{"formula": "Ru2 V1 Zn1", "sg": "P4/mmm, tetragonal", "xc": "MS-B86bl", "near-Fermi-level density of states (DOS, window half-width ≈ 0.2 eV) [states/eV per atom]": 0.678, "average vF [10⁵ m/s]": 3.537}
{"formula": "La4SnP", "sg": "P4/mmm", "xc": "HSE06", "near-Fermi-level density of states (DOS, window half-width ≈ 0.2 eV) [states/eV per atom]": 0.626}
{"formula": "Pd1 Sn2", "sg": "Fm-3m, cubic", "xc": "HSEsol", "near-Fermi-level density of states (DOS, window half-width ≈ 0.2 eV) [states/eV per atom]": 0.289, "average vF [10⁵ m/s]": 12.15}
{"formula": "ZrPdAl", "sg": "P63/mmc", "case": "on the lattice of ZrNiAl", "xc": "vdW-DF-C09", "near-Fermi-level density of states (DOS, window half-width ≈ 0.2 eV) [states/eV per atom]": 0.424}
{"formula": "Ru1 Ta3", "sg": "Pm-3n, cubic", "xc": "PBEsol", "near-Fermi-level density of states (DOS, window half-width ≈ 0.2 eV) [states/eV per atom]": 0.632, "GH [GPa]": 101.2, "modulus of elasticity (Hill average) [GPa]": 267.3, "C11 [GPa]": 473.6, "C12 [GPa]": 135.8, "C44 [GPa]": 70.91}
{"formula": "Ag1 La1 Pd1 Sr1", "sg": "Amm2, orthorhombic", "xc": "HSE03", "near-Fermi-level density of states (DOS, window half-width ≈ 0.2 eV) [states/eV per atom]": 0.713, "average vF [10⁵ m/s]": 4.383}
{"formula": "C1 Si1 Ti2", "sg": "P4/mmm, tetragonal", "case": "+1% uniaxial strain along [100], other dimensions held", "xc": "HSE06", "near-Fermi-level density of states (DOS, window half-width ≈ 0.2 eV) [states/eV per atom]": 0.102, "energy relative to the unstrained structure [meV atom⁻¹]": 1.330, "uniaxial stress σ (positive in tension) [GPa]": 3.230}
{"formula": "Co2 Ta1", "sg": "Cmmm, orthorhombic", "xc": "r2SCAN", "near-Fermi-level density of states (DOS, window half-width ≈ 0.2 eV) [states/eV per atom]": 0.507}
{"formula": "antiperovskite Lu3AlC", "sg": "Pm-3m, cubic", "xc": "AM05", "near-Fermi-level density of states (DOS, window half-width ≈ 0.2 eV) [states/eV per atom]": 0.211}
{"formula": "Ge2 La1 Ru2", "sg": "I4/mmm, tetragonal", "xc": "r2SCAN+SOC", "near-Fermi-level density of states (DOS, window half-width ≈ 0.2 eV) [states/eV per atom]": 0.410}
{"formula": "L12 Ni3Al", "case": "+3.6% biaxial strain in the (110) plane", "xc": "r2SCAN", "near-Fermi-level density of states (DOS, window half-width ≈ 0.2 eV) [states/eV per atom]": 0.592, "average vF [10⁵ m/s]": 2.983, "spin polarization ratio near the Fermi energy [%]": -61.88, "largest local spin magnetic moment μ_spin [Bohr magnetons]": 0.372, "energy relative to the unstrained structure [meV atom⁻¹]": 34.48, "half-trace of the in-plane stress tensor (compression negative) [GPa]": 13.14, "measured": "unstrained Ni3Al (cubic Cu3Au type (L1_2), Pm-3m): ordered moment 0.075 μB (for Ni, magnetisation)"}
{"formula": "AgCu2Al", "sg": "P-6m2", "xc": "optB88-vdW", "near-Fermi-level density of states (DOS, window half-width ≈ 0.2 eV) [states/eV per atom]": 0.210, "average vF [10⁵ m/s]": 9.807}
{"formula": "BaSc2Zn2", "sg": "Cmmm", "xc": "r2SCAN+SOC", "near-Fermi-level density of states (DOS, window half-width ≈ 0.2 eV) [states/eV per atom]": 1.173}
{"formula": "Al1 Au1 Pt2", "sg": "P4/mmm, tetragonal", "xc": "optPBE-vdW", "near-Fermi-level density of states (DOS, window half-width ≈ 0.2 eV) [states/eV per atom]": 0.157}
{"formula": "B2 Co1 Ni1", "sg": "Amm2, orthorhombic", "case": "at 12 GPa", "xc": "LDA", "near-Fermi-level density of states (DOS, window half-width ≈ 0.2 eV) [states/eV per atom]": 0.490, "average vF [10⁵ m/s]": 3.424}
{"formula": "Al2 Pt1 Rh1", "sg": "Pmmm, orthorhombic", "xc": "r2SCAN", "near-Fermi-level density of states (DOS, window half-width ≈ 0.2 eV) [states/eV per atom]": 0.264, "average vF [10⁵ m/s]": 8.194, "directionally averaged bare plasma frequency [eV]": 6.686, "direction-averaged resistivity scaling figure of merit (ρ0λ) [10⁻¹⁶ Ω m²]": 11.04}
{"formula": "Co2 Si1", "sg": "Fm-3m, cubic", "xc": "HSE06", "near-Fermi-level density of states (DOS, window half-width ≈ 0.2 eV) [states/eV per atom]": 0.510, "spin polarization ratio near the Fermi energy [%]": -68.88, "largest local spin magnetic moment μ_spin [Bohr magnetons]": 0.751}
{"formula": "Ni1 Si2 W1", "sg": "Cm, monoclinic", "xc": "HSE06", "near-Fermi-level density of states (DOS, window half-width ≈ 0.2 eV) [states/eV per atom]": 0.303, "average vF [10⁵ m/s]": 5.192}
{"formula": "Ag1 Cu1 Zr1", "sg": "P4/nmm, tetragonal", "case": "on the lattice of ZrPdAg", "xc": "PBEsol", "near-Fermi-level density of states (DOS, window half-width ≈ 0.2 eV) [states/eV per atom]": 0.508, "directionally averaged bare plasma frequency [eV]": 3.981, "in-plane Drude plasma frequency [eV]": 4.078, "Drude plasma energy ħω_p along the c axis [eV]": 3.780, "direction-averaged resistivity scaling figure of merit (ρ0λ) [10⁻¹⁶ Ω m²]": 15.13, "bulk resistivity × MFP, basal plane [10⁻¹⁶ Ω m²]": 14.65}
{"formula": "NbNi2", "sg": "P6/mmm", "xc": "HSE06", "near-Fermi-level density of states (DOS, window half-width ≈ 0.2 eV) [states/eV per atom]": 0.747, "average vF [10⁵ m/s]": 6.400}
{"formula": "C1 Ca2 Co2 Ge2", "sg": "C2/m, monoclinic", "xc": "LDA", "near-Fermi-level density of states (DOS, window half-width ≈ 0.2 eV) [states/eV per atom]": 0.597}
{"formula": "Ag1 Co1 Te4", "sg": "P2/m, monoclinic", "case": "at 1 GPa", "xc": "LDA", "near-Fermi-level density of states (DOS, window half-width ≈ 0.2 eV) [states/eV per atom]": 0.528}
{"formula": "Pt2 S1 Se5 Ta1", "sg": "P3m1, trigonal", "case": "+0.8% biaxial strain in the (0001) plane", "xc": "r2SCAN+D3(BJ)", "near-Fermi-level density of states (DOS, window half-width ≈ 0.2 eV) [states/eV per atom]": 0.252, "energy relative to the unstrained structure [meV atom⁻¹]": 1.503, "half-trace of the in-plane stress tensor (compression negative) [GPa]": 1.366}
{"formula": "N2 Nb1 V1", "sg": "Imm2, orthorhombic", "xc": "vdW-DF-cx", "near-Fermi-level density of states (DOS, window half-width ≈ 0.2 eV) [states/eV per atom]": 0.154, "average vF [10⁵ m/s]": 2.661}
{"formula": "Au2 Br6 Ru1", "sg": "R-3, rhombohedral", "case": "on the lattice of Ag2RuBr6", "xc": "optB88-vdW", "near-Fermi-level density of states (DOS, window half-width ≈ 0.2 eV) [states/eV per atom]": 1.146, "spin polarization ratio near the Fermi energy [%]": -6.20, "largest local spin magnetic moment μ_spin [Bohr magnetons]": 0.325}
{"formula": "Pt5Zn", "sg": "P4/mmm", "xc": "PBEsol", "near-Fermi-level density of states (DOS, window half-width ≈ 0.2 eV) [states/eV per atom]": 1.249, "GH [GPa]": 68.28, "modulus of elasticity (Hill average) [GPa]": 188.2, "C11 [GPa]": 403.4, "C12 [GPa]": 160.2, "C13 [GPa]": 218.3}
{"formula": "Hf3InN", "sg": "Pmmm", "xc": "LDA", "near-Fermi-level density of states (DOS, window half-width ≈ 0.2 eV) [states/eV per atom]": 0.642}
{"formula": "C4 Si1 Ta1 Ti2", "sg": "P3m1, trigonal", "case": "-0.8% uniaxial strain along [0001]", "xc": "r2SCAN", "near-Fermi-level density of states (DOS, window half-width ≈ 0.2 eV) [states/eV per atom]": 0.262, "energy relative to the unstrained structure [meV atom⁻¹]": 0.548, "uniaxial stress σ (positive in tension) [GPa]": -1.774}
{"formula": "ordered In0.75Ga0.25Bi", "sg": "P-43m, cubic", "xc": "PBEsol", "near-Fermi-level density of states (DOS, window half-width ≈ 0.2 eV) [states/eV per atom]": 0.112}
{"formula": "In1 Ir3", "sg": "Pm-3m, cubic", "case": "on the lattice of Pt3In", "xc": "PBEsol", "near-Fermi-level density of states (DOS, window half-width ≈ 0.2 eV) [states/eV per atom]": 1.095}
{"formula": "Au1 Fe4 Hf1", "sg": "F-43m, cubic", "xc": "LDA", "near-Fermi-level density of states (DOS, window half-width ≈ 0.2 eV) [states/eV per atom]": 1.106, "spin polarization ratio near the Fermi energy [%]": -17.61, "largest local spin magnetic moment μ_spin [Bohr magnetons]": 1.520}
{"formula": "Ir2 Mo1 Ti3", "sg": "Cmmm, orthorhombic", "case": "+1% biaxial strain in the (001) plane", "xc": "OFR2", "near-Fermi-level density of states (DOS, window half-width ≈ 0.2 eV) [states/eV per atom]": 0.386, "energy relative to the unstrained structure [meV atom⁻¹]": 2.618, "half-trace of the in-plane stress tensor (compression negative) [GPa]": 3.446}